Simulation summary

When Mg0.25Zn0.75S (alloy, P63mc) is measured, the band gap is 3.95 eV (film, 300 K, optical transmission). ordered Mg0.25Zn0.75S (space group I-42m) was studied in r2SCANh, where its computed min. direct gap equals 3.65 eV, its calculated density equals 3.56 g/cm^3 and its energy relative to the most stable decomposition products equals 17 meV atom⁻¹.
When Bi2O3 (P21/c) is measured, the cohesive energy is 1735.6 kJ/mol (298 K, enthalpy of atomisation at 298.15 K). When Bi2O3 (α, P21/c) is measured, the density is 9.2 g/cm³ (directly measured density). Bi2O3 (space group C2/c) was studied in r2SCAN+rVV10, where its calculated density equals 9.46 g/cm^3, its energy relative to the most stable decomposition products equals 44 meV atom⁻¹ and its energy of cohesion equals 4.03 eV/atom.